Computed values

| compound | symmetry | observed | method | volume [Å³/atom] |
|---|---|---|---|---|
| ZnSc(PO4)(SO4) | I-4m2 | - | r²SCAN | 10.4 |
| PrCrO3 | Pnma | PrCrO3 (Pm-3m): volume 11.77 Å³/atom (diffraction) | r2SCAN+U | 11.7 |
| GaTaF6 | P1, triclinic | - | r²SCAN | 15.9 |
| KAcTe2 | R-3m, rhombohedral | - | r2SCANh | 41.7 |
| Hf10Pt3B17 | Amm2, orthorhombic | - | r²SCAN | 11.0 |
| Cs4Zn3As2S2 | Cccm, orthorhombic | - | HSE06+D3 | 28.4 |
| TlIn2F7 | Imm2, orthorhombic | - | r2SCAN+rVV10 | 14.7 |
| ordered Hf0.5Zr0.5O2 | P-1, triclinic | - | r²SCAN | 11.6 |
| PaCr4C4 | I4/m, tetragonal | - | r²SCAN | 11.0 |
| Ni3GeN | Cmcm, orthorhombic | - | GGA-PBEsol | 10.4 |
| RaBa(O2)2 | Pnma, orthorhombic | - | r2SCAN+rVV10 | 17.2 |
| Cu2CdO4 | I41/a, tetragonal | - | r²SCAN | 10.7 |
| ZnP2 (zinc diphosphide) | Pna21, orthorhombic | ZnP2 (P43212): volume 19.82 Å³/atom (diffraction) | r²SCAN | 19.7 |
| PbO (lead(II) oxide) | Ibam, orthorhombic | PbO (P4/nmm): volume 19.65 Å³/atom (30 K, diffraction) | r2SCAN+rVV10 | 19.3 |
| Ga24RhB7N32 | P1, triclinic | - | HSE | 10.5 |
| Bi3Al3W2Se13 | P312 | - | HSE06+D3 | 22.8 |